Calculated properties

Crystal, Space group, lab value, Method, net spin moment [μB per atom]
LaMg2AsS5, P21, -, r2SCAN+rVV10, 0.00
InWO3, Pn-3, -, r2SCAN meta-GGA, 0.00
BaBe5P4, I-4m2, -, r2SCAN meta-GGA, 0.00
Co2FeGa, Cmcm, Co2FeGa (Fm-3m): saturation moment per atom 1.292 μB, revTPSS, 1.25